DFT results

trigonal B8N8O6Ti3 (P-3, trigonal) by HSE06 → computed minimum direct band gap 2.17 eV
orthorhombic Al2S5Sr2 (Cmcm, orthorhombic) by HSE06 → computed minimum direct band gap 3.59 eV, computed band gap with SOC 3.59 eV, mass per unit volume 2.84 g/cm3, formation energy ΔE_cp relative to the most competing phases 69 meV atom⁻¹
hexagonal InLa3S7Zn (P6_3, hexagonal) by HSE06 → computed minimum direct band gap 3.50 eV, computed band gap with SOC 3.30 eV
Ba4Bi6O19 (I23) by HSE06 → computed minimum direct band gap 0.98 eV
HgSb2O6 (P-31m) by HSE06 → computed minimum direct band gap 2.93 eV, computed band gap with SOC 2.06 eV
monoclinic Ag2Se3Sn (Cc, monoclinic) by HSE06 → computed minimum direct band gap 1.16 eV, computed band gap with SOC 1.10 eV; vs measured: Ag2Se3Sn (phase not stated): band gap = 0.81 eV (293 K, photoelectric gap, photoconductivity)
KGaTe2 (I4/mcm) by HSE06 → computed minimum direct band gap 1.70 eV, computed band gap with SOC 1.26 eV
rhombohedral O6ScTi2V (R3, rhombohedral) by r2SCAN → computed minimum direct band gap 0.51 eV
CsHf2N3 (P63/mmc) by HSE06 → computed minimum direct band gap 2.94 eV
cubic Al3O6Sr2 (I-43m, cubic) by HSE06 → computed minimum direct band gap 1.28 eV, computed band gap with SOC 1.05 eV
monoclinic Ag2Cl8MnNa4 (C2/m, monoclinic) by HSE06 → computed minimum direct band gap 4.59 eV
tetragonal Ga3Ru (P4_2/mnm, tetragonal) by r2SCAN → computed minimum direct band gap 0.92 eV
orthorhombic Ca2O4S2 (Pbcm, orthorhombic) by HSE06 → computed minimum direct band gap 3.94 eV
triclinic Mo2O26W4Y5 (P-1, triclinic) by r²SCAN+U → computed minimum direct band gap 1.18 eV
MgCd2BeS4 (Pc) by HSE06 → computed minimum direct band gap 3.41 eV, computed band gap with SOC 3.39 eV
tetragonal KLaO7Ta2 (P4_122, tetragonal) by PBEsol → computed minimum direct band gap 1.75 eV
monoclinic disodium disulfate (C2/c, monoclinic) by r2SCAN → computed minimum direct band gap 6.33 eV
CuNi3O7 (Cm) by HSE06 → computed minimum direct band gap 2.51 eV, mass per unit volume 4.06 g/cm3, formation energy ΔE_cp relative to the most competing phases 424 meV atom⁻¹
monoclinic Al3MgN5Sn (P2_1, monoclinic) by HSE06 → computed minimum direct band gap 3.81 eV
tetragonal copper(I) gallium oxide (P-4m2, tetragonal) by HSE06 → computed minimum direct band gap 0.54 eV, computed band gap with SOC 0.49 eV; vs measured: CuGaO2 (delafossite): optical gap = 3.6 eV (direct absorption edge); CuGaO2 (Pna21): optical gap = 1.47 eV (at an unstated temperature, by diffuse reflectance, on a powder)
triclinic TCP (P-1, triclinic) by HSE06 → computed minimum direct band gap 7.11 eV
monoclinic HfO4Sn (P2/c, monoclinic) by HSE06 → computed minimum direct band gap 5.25 eV, computed band gap with SOC 5.21 eV
monoclinic CdS3Zn2 (Cc, monoclinic) by HSE06 → computed minimum direct band gap 2.87 eV
rhombohedral O8Pa3Tl (R-3m, rhombohedral) by HSE06 → computed minimum direct band gap 2.84 eV
monoclinic neodymium orthotantalate (P2_1/c, monoclinic) by HSE06 (remark: 4f levels left out) → computed minimum direct band gap 5.36 eV
PtSiSb (Pbca) by r2SCAN → computed minimum direct band gap 0.38 eV
tetragonal AlHNa2O4Th (I4/mcm, tetragonal) by PBEsol → computed minimum direct band gap 3.70 eV
c-boron monoarsenide by HSE06 → computed minimum direct band gap 4.11 eV; vs measured: smallest direct gap = 4.12 eV (298 K, ellipsometry)
tetragonal CuLiNa2Te2 (P-4m2, tetragonal) by HSEsol → computed minimum direct band gap 2.12 eV, computed band gap with SOC 1.88 eV, mass per unit volume 4.48 g/cm3, formation energy ΔE_cp relative to the most competing phases -6 meV atom⁻¹
monoclinic niobia (C2/c, monoclinic) by HSE06 → computed minimum direct band gap 4.04 eV; vs measured: Nb2O5 (orthorhombic, Pbam): band gap = 3.5 eV
orthorhombic AgBr2Cs (Cmcm, orthorhombic) by HSE06 → computed minimum direct band gap 3.79 eV, computed band gap with SOC 3.29 eV
FeZr4Ru3Te4 (I-42m) by HSE06 → computed minimum direct band gap 1.99 eV, computed band gap with SOC 1.80 eV